Computed values

PBEsol predicts that orthorhombic ordered AlP0.2As0.4Sb0.4 [Imm2, orthorhombic] has a volume per atom of 25 Å^3/atom.

PBEsol gives tetragonal Al2 Ba1 Ga2 [I4/mmm, tetragonal] a ρ0λ along c of 39.59 10⁻¹⁶ Ω m².

HSE06 gives Li2TlPBr6 [R-3] a volumetric mass density of 3.962 g/cm3, a ⟨dNN⟩ of 2.673 Å, an a of 6.694 Å, a c-axis length of 23.61 Å and an average nearest-neighbor distance at the 6-coordinate P site of 2.568 Å.

PBEsol gives tetragonal Cu1 Rh2 Sn1 [P4/mmm, tetragonal] (remark: without LO-TO splitting) an ω_max(Γ) of 237 1/cm.

PET-OMAD-S (machine-learned potential) predicts that In2Ga4AsP3Sb2 [C2] has a volume per atom of 25 Å^3/atom.

HSE06 gives trigonal Cd1 O6 Se1 Ti1 [P312, trigonal] a lowest zone-centre optic mode frequency (negative when imaginary) of 90.63 1/cm.

HSE06 gives hexagonal In1 Pt5 [P-62m, hexagonal] a volume per atom of 16 Å^3/atom.

HSE06 gives trigonal Au3 Rb1 S2 [P-3m1, trigonal] a calculated bandgap of 2.9 eV.

HSE06 predicts that M'-YTaO4 [P2/c, monoclinic] has a calculated bandgap of 5.7 eV. In the lab, YTaO4 (P2/c) shows an optical gap of 5.1 eV (at an unstated temperature, from absorption and luminescence, on a powder).

r²SCAN+D3(BJ) predicts that orthorhombic ordered CdCl1.5Br0.5 [Pmm2, orthorhombic] has a conduction-band effective mass of 0.36 m₀.

r2SCAN gives trigonal In4 N1 P2 Sb1 [P3m1, trigonal] a lowest zone-centre optic mode frequency (negative when imaginary) of 31.18 1/cm.

PET-OMat-S (machine-learned potential) gives B2NP [P-4m2] (-1.2% biaxial strain in the (110) plane) a strain energy per atom of 4.251 meV atom⁻¹ and an average in-plane normal stress (+ tensile, − compressive) of -6.618 GPa.

HSE06 gives tetragonal Si2 Ta2 V1 [P4/mbm, tetragonal] a calculated bandgap of 0.0 eV.

LDA predicts that cubic Nb3 Ti1 [Fm-3m, cubic] has an electronic density of states near the Fermi level (within about 0.2 eV) of 1.757 states/eV per atom and an average band velocity magnitude at EF of 4.193 10⁵ m/s.

r2SCAN gives monoclinic Ba5 S1 Se3 Sr1 Te2 [Cm, monoclinic] a volumetric mass density of 4.796 g/cm3, a ⟨dNN⟩ of 3.274 Å, an a of 20.62 Å, a b of 4.727 Å, a c-axis length of 9.478 Å and a conventional unit-cell parameter β of 103.3 degrees.

PBEsol predicts that tetragonal Mg2 Ni1 Sc2 [I4/mmm, tetragonal] (biaxially strained by -2% in the (001) plane) has an electronic density of states near the Fermi level (within about 0.2 eV) of 0.610 states/eV per atom and an average in-plane normal stress (+ tensile, − compressive) of -1.236 GPa.

r²SCAN+D3(BJ)-ATM gives trigonal Ba1 O6 Sn1 W1 [P312, trigonal] a conduction-band effective mass of 0.73 m₀.

PBEsol gives trigonal Mo1 Se2 Te2 V1 [P3m1, trigonal] a calculated bandgap of 0.0 eV.

r2SCAN predicts that tetragonal Ag1 Ba2 Ir1 N1 [P4/mmm, tetragonal] has a calculated bandgap of 0.0 eV.

MGGAC predicts that tetragonal ordered Cs0.5Rb0.5CdP [P4mm, tetragonal] has a direction-averaged hole mass mh (harmonic mean) of 0.593 m₀.

vdW-DF3-opt1 predicts that tetragonal As2 Ca1 K2 Mg1 [P-4m2, tetragonal] (remark: without LO-TO splitting) has an ω_max(Γ) of 257 1/cm.

LDA predicts that cubic Cu1 Rh2 Si1 [Fm-3m, cubic] has an enthalpy of formation of -0.6 eV per atom.

r2SCAN predicts that TaNi6Sn [P4/mmm] (on the lattice of TaPt6Sn) has a ⟨dNN⟩ of 2.697 Å and an average nearest-neighbor distance at the 12-coordinate Ni site of 2.835 Å.

r²SCAN+SOC gives hexagonal P2 V1 [P6/mmm, hexagonal] an electronic density of states near the Fermi level (within about 0.2 eV) of 0.816 states/eV per atom.

PET-OMAD-S (machine-learned potential) gives cubic BAs (at a pressure of 12 GPa) a volume per atom of 13 Å^3/atom. In experiments on BAs (F-43m) at ambient pressure, the volume is 13.63 Å³/atom (diffraction).

PBEsol gives cubic ordered Sr0.5Ca0.5In2O4 [F-43m, cubic] (cell parameters taken from SrCaSc4O8) (remark: without LO-TO splitting) an ω_max(Γ) of 660 1/cm.

AM05 gives tetragonal ordered GaAs0.5Sb0.5 [P4/nmm, tetragonal] an enthalpy of formation of 0.0 eV per atom.

revTPSS gives rhombohedral Rb1 Se1 Tl1 [R3m, rhombohedral] a conduction-band effective mass of 0.55 m₀.

HISS gives tetragonal In1 Ni2 Ti3 [P4/mmm, tetragonal] a calculated bandgap of 0.0 eV.

AM05 gives hexagonal Hf1 Ti2 [P-6m2, hexagonal] a product of resistivity and electron mean free path in the ab plane of 11.41 10⁻¹⁶ Ω m² and a ρ0λ along c of 11.74 10⁻¹⁶ Ω m².

r²SCAN+D3(BJ)-ATM gives rhombohedral As1 Be3 H3 Sb2 Sr3 [R3, rhombohedral] an average ε∞ of 8.309 and a long-wavelength index of refraction (isotropic average) of 2.882.

HSE06 predicts that tetragonal ordered Cs0.5K0.5CdCl2Br [I4/mmm, tetragonal] has a conduction-band effective mass of 0.24 m₀.